Calculated properties

We ran GFN1-xTB (tight binding) on indium nitride ((10-10) plane strained biaxially by -4.5%) and found that its volume is 17 Å³ per atom. Measurements on unstrained InN (P63mc) find a volume of 15.39 Å³/atom (diffraction).